Simulation summary

With SevenNet-l3i5 (machine-learned potential), we obtain for Nb8Ga (Fmmm) a lowest Γ-point phonon frequency excluding acoustic modes (imaginary reported as negative) of 58.25 cm^-1.
Calculations on BaSr2CaTe4 (Cmmm, orthorhombic) with PBEsol+D3(BJ)-ATM yield a bulk modulus K of 40 GPa.
With SOGGA, we obtain for RhPdZnAl (P4mm) a cell volume per atom of 13.3 Å^3/atom.
Calculations on ordered In0.5Al0.5Bi (I-42d, tetragonal) with r2SCAN yield a lowest Γ-point phonon frequency excluding acoustic modes (imaginary reported as negative) of 31.80 cm^-1.
With r2SCAN, we obtain for NaBrF2 (P6_3/mmc, hexagonal) a calculated smallest direct gap of 1.964 eV.
With HSE06, we obtain for MnSnF6 (P-1, triclinic) (with the lattice vectors of CuSnF6) a mean nearest-neighbor separation of 1.976 angstrom and a ⟨dNN⟩ (Mn site, 4-fold coordination) of 2.063 angstrom.
Calculations on ReVS3Te (P3m1, trigonal) with rVV10 yield a crystal density of 6.274 g/cc, a mean nearest-neighbor separation of 2.458 angstrom, a cell parameter a of 3.366 angstrom, a c of 12.43 angstrom and a ⟨dNN⟩ (Re site, 6-fold coordination) of 2.431 angstrom.
Calculations on CaLaPt4 (Immm) with PBEsol yield a bulk modulus K of 108 GPa.
With r2SCAN, we obtain for Rh2Au3 (I4/mmm, tetragonal) a density of states within about 0.2 eV of the Fermi energy of 0.829 states/eV per atom, a near-EF spin polarization of -48.76 % and a maximum local spin moment of 0.930 μ_B.
With r2SCAN, we obtain for MgNb2Ni3 (P4/mmm, tetragonal) (ε_biax = -0.8% in the (001) plane) a cell parameter a of 2.743 angstrom, a c of 10.99 angstrom, a crystal density of 7.752 g/cc, a mean nearest-neighbor separation of 2.658 angstrom, a shortest Ni–neighbor distance in the first coordination shell of 2.637 angstrom and a longest center-to-vertex distance in the Ni coordination polyhedron of 2.743 angstrom.
Calculations on CdB2TiO6 (R-3, rhombohedral) with r2SCAN (remark: without LO-TO splitting) yield a highest phonon wavenumber at q = 0 (without LO–TO splitting) of 1220 cm^-1.
Calculations on SrMgO2 (P4/nmm, tetragonal) with r2SCAN+rVV10 (remark: doubtful) yield a harmonic mean of the directional hole effective masses of 1.501 m0.
Calculations on Ti2S (P6_3/mmc, hexagonal) with r2SCAN (remark: without LO-TO splitting) yield a highest phonon wavenumber at q = 0 (without LO–TO splitting) of 357 cm^-1.
With PBEsol, we obtain for Zr2VB4 (Immm, orthorhombic) (ε_biax = +2.4% in the (001) plane) a lowest Γ-point phonon frequency excluding acoustic modes (imaginary reported as negative) of 175.8 cm^-1.
Calculations on Sr2NiCuAs2 (P-6m2, hexagonal) with SevenNet-l3i5 (machine-learned potential) yield an elastic constant C44 of 26.24 GPa, a νH of 0.285, a longitudinal wave velocity of the polycrystalline aggregate of 4.201 km/s, a polycrystalline shear wave velocity of 2.304 km/s and a θD from elastic constants of 272.0 K.
With r2SCAN, we obtain for Ir (uniaxial strain ε = +0.8% along [110]) a crystal density of 22.38 g/cc, a mean nearest-neighbor separation of 2.716 angstrom, a shortest Ir–neighbor distance in the first coordination shell of 2.716 angstrom, a longest center-to-vertex distance in the Ir coordination polyhedron of 2.740 angstrom and a mean ε_trans of -0.183 %. In the lab, unstrained Ir (fcc, Fm-3m) shows a density of 22.42 g/cm³ (293 K).
Calculations on InAl2PSb2 (P3m1, trigonal) with LDA yield a cell volume per atom of 27.3 Å^3/atom.
Calculations on MgMoRh2 (P4/mmm, tetragonal) with HSE12s (remark: doubtful) yield a mean magnitude of the group velocity on the Fermi surface of 7.018 10⁵ m/s.
With SCAN+rVV10, we obtain for CoSi2 (I4/mcm) (at 6 GPa) a cell volume per atom of 11.3 Å^3/atom. When CoSi2 (Fm-3m) at ambient pressure is measured, the volume is 12.87 Å³/atom (diffraction).
Calculations on RbPBr6 (C2/m, monoclinic) (ε_biax = +3% in the (001) plane) with HSE06 yield a cell parameter a of 11.53 angstrom, a lattice parameter b of 8.271 angstrom, a c of 8.648 angstrom, a crystal density of 3.136 g/cc, a mean nearest-neighbor separation of 2.507 angstrom and a shortest Br–neighbor distance in the first coordination shell of 2.336 angstrom.
Calculations on CuSn2 (I4/mcm, tetragonal) with PBEsol yield a cell volume per atom of 20.3 Å^3/atom.
With TASK, we obtain for Pb4SnSe2Te3 (R3m, rhombohedral) a calculated energy band gap of 1.11 eV.
With r2SCAN, we obtain for CdZr2N (R3m, rhombohedral) a product of resistivity and electron mean free path in the ab plane of 14.42 10⁻¹⁶ Ω m² and a ρ0 × λ (∥ c) of 23.43 10⁻¹⁶ Ω m².
With HSE06, we obtain for In2Ga5P6Sb (R3m, rhombohedral) a ΔEf of -0.38 eV/atom.